DFT results

Pb₆S₅ [C2/m, No. 12]
functional: r2SCAN+rVV10
volume: 27 Å³/atom

ZnCo3S4 [Pmn21]
functional: DFT (r2SCAN)
volume: 18 Å³/atom

MnFeGe₂ [Imm2, No. 44]
functional: DFT (r2SCAN)
volume: 15 Å³/atom

YIn₃O₆ [P6/mmm, No. 191]
functional: DFT (r2SCAN)
volume: 14 Å³/atom

Zn₄BeO₅ [P2₁/c, No. 14]
functional: DFT (r2SCAN)
volume: 11 Å³/atom

Ga₂TaSe₅ [P1, No. 1]
functional: r2SCAN+rVV10
volume: 25 Å³/atom

ZnPdGa₂Te₅ [P2₁/m, No. 11]
functional: r2SCAN+rVV10
volume: 28 Å³/atom

CdSnAs [P-3m1, No. 164]
functional: r2SCAN+rVV10
volume: 29 Å³/atom

Li₄Fe₃CoAs₄ [Pban, No. 50]
functional: DFT (r2SCAN)
volume: 15 Å³/atom

SrCuZnF₇ [P-1, No. 2]
functional: DFT (r2SCAN)
volume: 12 Å³/atom

Cr₃Mn₂ [I4/mmm, No. 139]
functional: r2SCAN+rVV10
volume: 13 Å³/atom

Y4Ge [P21/c]
functional: DFT (r2SCAN)
volume: 30 Å³/atom

triphosphorus pentanitride [P2₁/c, No. 14]
functional: DFT (r2SCAN)
volume: 11 Å³/atom
experimental value: P3N5 (Imm2): volume = 9.25 Å³/atom (diffraction)

Mn₂AlO₂F₃ [Cm, No. 8]
functional: r2SCAN+U
volume: 12 Å³/atom

Ga₃Ge₆N₁₁ [Cm, No. 8], spin-restricted
functional: DFT (r2SCAN)
volume: 12 Å³/atom

Fe₂ZrS₇ [Cm, No. 8]
functional: r2SCAN+rVV10
volume: 20 Å³/atom

Y2O3 [I-42d]
functional: DFT (r2SCAN)
volume: 15 Å³/atom
experimental value: Y2O3 (Ia-3): volume = 14.87 Å³/atom (diffraction)

PtSi₂O₆ [P-1, No. 2]
functional: DFT (r2SCAN)
volume: 14 Å³/atom

SrRh2Se4 [R-3m]
functional: DFT (r2SCAN)
volume: 23 Å³/atom

Ti₂NbO₅ [P1, No. 1]
functional: r2SCAN+U
volume: 11 Å³/atom

TaMn₃Pd₁₂ [P4/mmm, No. 123]
functional: DFT (r2SCAN)
volume: 15 Å³/atom

Ru₂O₅ [C222₁, No. 20]
functional: r2SCAN+rVV10
volume: 10 Å³/atom

Sc2Ta2N [C2/m]
functional: DFT (r2SCAN)
volume: 17 Å³/atom

Rb₈C₂I₃Br₃ [R-3m, No. 166]
functional: DFT (r2SCAN)
volume: 39 Å³/atom

BaZnPtTe₃ [P2/m, No. 10]
functional: DFT (r2SCAN)
volume: 30 Å³/atom

Ni2Pd2Au [I4/mmm]
functional: DFT (r2SCAN)
volume: 14 Å³/atom

Cs₄TlAgMn₂Cl₁₂ [Cmmm, No. 65]
functional: hybrid DFT (HSE06)
volume: 30 Å³/atom

MgCN2 [P63/mmc]
functional: r2SCAN+rVV10
volume: 11 Å³/atom

CsMgSc7Cr8F48 [R3m]
functional: r2SCAN+U
volume: 15 Å³/atom

Ru3Bi5 [Cmce]
functional: r2SCAN+rVV10
volume: 26 Å³/atom

Cu₃Mo₂O₁₀ [P2₁/c, No. 14]
functional: r2SCAN+U
volume: 14 Å³/atom

Pt₉Si [Cmcm, No. 63]
functional: DFT (r2SCAN)
volume: 15 Å³/atom